Computed values

- Mg2CdHg4Se7 (space group R3m): PET-OMat-S+D3(BJ) (machine-learned potential) average volume per atom 28.3 Å3/atom
- merenskyite (palladium ditelluride), -2% uniaxial strain along [11-20]: rev-vdW-DF2 average volume per atom 25.7 Å3/atom; vs lab value: unstrained PdTe2 (P-3m1): volume = 23.90 Å³/atom (113 K, diffraction)
- triclinic Bi1 F12 Mg1 Sb1 (space group #1): PET-MAD-S 1.6+D3(BJ) (machine-learned potential) average volume per atom 13.3 Å3/atom
- tetragonal Na2InGaSe4 (sodium indium gallium selenide) (space group #82), at 1.5 GPa: LDA (remark: doubtful: it relaxed to a cell whose proportions differ from the given one's by over 8%) average volume per atom 25.4 Å3/atom
- trigonal ScInGaN3 (scandium indium gallium nitride) (space group #156), +1.5% uniaxial strain along [0001]: GGA-PBEsol average volume per atom 11.1 Å3/atom
- orthorhombic La2NiSi3 (lanthanum nickel silicide) (space group #25): LDA average volume per atom 20.0 Å3/atom
- monoclinic Ti-Ni-Pt compound TiNi2Pt2 (space group #12): r2SCAN+rVV10 average volume per atom 13.2 Å3/atom
- trigonal Al4 N3 P1 (space group #156): HSE06 average volume per atom 12.4 Å3/atom
- trigonal Cd1 Mg1 S1 Te1 (space group #156): PBEsol+D3(BJ) average volume per atom 27.6 Å3/atom
- cubic Ni-Al-In compound NiAlIn (space group #216): GGA-PBEsol average volume per atom 17.1 Å3/atom
- monoclinic Ga1 Mn1 O8 P2 (space group #5): GGA-PBEsol average volume per atom 13.7 Å3/atom
- tetragonal Pb2CrO4 (lead chromium oxide) (space group #139): HISS average volume per atom 13.1 Å3/atom
- LaYOs2Ge2Si4 (space group Amm2): GAM average volume per atom 17.4 Å3/atom
- triclinic Au2 Cu1 Ga3 Sn3 Zr3 (space group #2), -3% biaxial strain in the (010) plane: r²SCAN average volume per atom 18.4 Å3/atom
- tetragonal Fe-Co-Ni compound FeCoNi2 (space group #123): r²SCAN average volume per atom 10.9 Å3/atom
- trigonal C5 Nb1 Si3 Ta1 (space group #156), at 4.5 GPa: LDA average volume per atom 11.4 Å3/atom
- Zr2Ni2AlSb (space group I-42d): HSE06 average volume per atom 18.0 Å3/atom
- orthorhombic KLi2As (potassium lithium arsenide) (space group #59): LDA average volume per atom 21.7 Å3/atom
- orthorhombic Nb-Ru-Al compound NbRu3Al2 (space group #65): GGA-PBEsol average volume per atom 14.0 Å3/atom
- trigonal C1 N4 Zr2 (space group #164): r²SCAN average volume per atom 12.6 Å3/atom
- B1 indium(II) selenide, +1.5% biaxial strain in the (001) plane: vdW-DF3-opt2 (remark: doubtful: the k-mesh, or the interpolation on it, may be too coarse) average volume per atom 25.5 Å3/atom
- monoclinic Cd1 Hg3 Se3 Te1 (space group #8): Stillinger-Weber (force field) average volume per atom 29.4 Å3/atom
- triclinic W-Nb compound W4Nb (space group #2): BEEF-vdW average volume per atom 16.5 Å3/atom
- tetragonal SrGaScS4 (strontium gallium scandium sulfide) (space group #125): HSE06 average volume per atom 25.0 Å3/atom
- HgSnN2 (space group I-42d): LAK average volume per atom 16.9 Å3/atom
- tetragonal Hg5 S2 Se2 Te1 (space group #119): HSE06 average volume per atom 29.1 Å3/atom
- trigonal Al3 As2 P1 (space group #156), +1.6% biaxial strain in the (0001) plane: GGA-PBEsol average volume per atom 22.6 Å3/atom
- InAlCl6 (space group C2): PET-MAD-S 1.6+D3(BJ) (machine-learned potential) average volume per atom 24.3 Å3/atom
- tetragonal BaRhSnGe2 (barium rhodium tin germanide) (space group #107): r²SCAN average volume per atom 23.0 Å3/atom
- trigonal Ba2ZnF6 (barium zinc fluoride) (space group #164): mBEEF average volume per atom 15.0 Å3/atom
- hcp hafnium metal (space group #194): optB88-vdW average volume per atom 22.1 Å3/atom; vs lab value: volume = 22.35 Å³/atom (diffraction)
- orthorhombic Al2 In3 N1 Sb4 (space group #44): r²SCAN average volume per atom 27.6 Å3/atom